Calculated properties

With MACE-MPA-0 (machine-learned potential), we obtain for NbSnSeS3 in Pm (remark: doubtful: it includes the strain energy of another functional's geometry) a heat of formation of -0.6 eV per atom.

Calculations on trigonal Li5Al4(10-10) in P-3m1 (7.7 Å thick film) with PBEsol yield a nearest-neighbor distance averaged over all atoms of 2.685 Å, a slab thickness d between the centres of the outermost atoms of 6.463 Å and a closest atom–atom distance of 2.653 Å.

With PBEsol, we obtain for tetragonal SnSb in I-4m2 a mean atomic volume of 28 Å3/atom. When SnSb (Fm-3m) is measured, the volume is 28.79 Å³/atom (diffraction).

Calculations on neutral Ga on the Si site (GaSi) in tetragonal Li2Ga2SiGe in P-4m2 (24-atom supercell, elemental reference states) with r2SCAN yield a ΔEf of -0.3 eV.

Calculations on trigonal TiMoC in P3m1 with PBE yield a D(E) averaged from about 0.2 eV below to about 0.2 eV above EF of 0.625 states/eV per atom and a mean Fermi velocity ⟨vF⟩ of 1.983 10⁵ m/s.

Calculations on a neutral Se vacancy (3-fold site) in Sb6SSe4Te4 in Cm (30-atom cell) with HSE06@PBE yield a computed widest band gap in the vicinity of the Fermi level of 0.822 eV and a computed electronic gap between occupied and empty levels of 0.822 eV.

Calculations on an ultrathin sheet of 1T-TiSe2 (4-layer-thick film) with PBE+D3(BJ) yield a nearest-neighbor distance averaged over all atoms of 2.542 Å, a thickness t measured between outermost atomic centres of 20.87 Å and a mean layer spacing of 5.912 Å.

With r2SCAN, we obtain for a substitutional Mg impurity at the Sn site (MgSn) in rhombohedral Si2GeSn in R3m (1/7 substitution) (remark: doubtful) a substitution energy E_sub of 1.4 eV.

Calculations on monoclinic Cr2AlAs in P21 with PBEsol yield a closest atom–atom distance of 2.318 Å.

Calculations on orthorhombic Ti3VO8 in Cmmm with vdW-DF-cx (remark: doubtful) yield a D(E) averaged from about 0.4 eV below to about 0.4 eV above EF of 0.286 states/eV per atom and a spin polarization ratio near the Fermi energy of 85.43 %.

Calculations on rhombohedral MgGeN2(11-20) in R3m (4.8 Å thick film) with LDA (remark: doubtful: it includes the strain energy of another functional's geometry) yield a surface formation energy of 1.6 J/m2.

Calculations on a sheet of HfZrTaSe6 in Cm (1 layer) with optB88-vdW yield a computed band-gap energy of 0.0 eV.

Calculations on a substitutional Ga impurity at the Zn site (GaZn) in tetragonal MgZnTe2 in P-4m2 (1/8 substitution) with PBEsol yield a substitution energy E_sub of 1.0 eV.

Calculations on tetragonal BaFeCoAs2(100) in I-4m2 (5.9 Å thick film) with PBE (remark: doubtful) yield a nearest-neighbor distance averaged over all atoms of 2.503 Å, a slab thickness d between the centres of the outermost atoms of 4.417 Å and a closest atom–atom distance of 2.245 Å.

With PBE0@PBE, we obtain for the (100) face of neighborite (NaMgF3) (11.0 Å thick film) a computed lowest direct band-gap energy E_dir of 8.882 eV.

With PBE+D3(BJ), we obtain for an ultrathin sheet of monoclinic W3MoS7Te in Cm (1L nanosheet) a hole effective mass (harmonic mean over directions) of 0.517 m_0.

Calculations on rhombohedral Mg4SiGe(11-20) in R-3m (4.5 Å thick film) with PBE yield an ionization energy of 3.8 eV.

With r2SCAN, we obtain for neutral Sn on the Cd site (SnCd) in rhombohedral CdSnF6 in R-3 (32-atom supercell, elemental reference states) (remark: doubtful: it includes the strain energy of another functional's geometry) a ΔEf of 0.5 eV.

Calculations on a neutral Zr-site vacancy (VZr) in hexagonal ZrBr3 in P63/mcm (cell size N_atoms = 24) with r2SCAN (remark: doubtful: the average over energy may be far from the value at the Fermi level itself, and can even change the other way) yield a D(E) averaged from about 0.4 eV below to about 0.4 eV above EF of 0.014 states/eV per atom.

Calculations on a neutral O-site vacancy (VO) (site 2 of 4) in TiO2(B) (cell size N_atoms = 36) with PBE yield an average outward relaxation of the first-neighbor shell around the defect of 0.072 Å and a greatest distance moved by any host atom of 0.220 Å.

With PBEsol, we obtain for body-centered cubic Nb(001) (14.7 Å thick film) a surface formation energy of 2.6 J/m2. Measurements on Nb (Im-3m) find a mean surface energy of 2.1 J/m² (high temperature, printed temperature unit doubtful).

Calculations on rock-salt NaH with GW (G0W0 from PBE) yield a computed band-gap energy of 6.1 eV.

With PBEsol, we obtain for η2-AlCu(100) in C2/m (15.7 Å thick film) a work function Φ of 4.1 eV.

Calculations on a substitutional Sb impurity at the Mo site (SbMo) in trigonal MoWSe4 in P-3m1 (25% Sb substitution) with PBE+D3(BJ) yield a lattice parameter a of 3.299 Å, a unit cell dimension c of 25.81 Å, an average distance from the dopant site to its 6 nearest neighbors of 2.815 Å and a volumetric strain based on volume per atom of 2.555 %.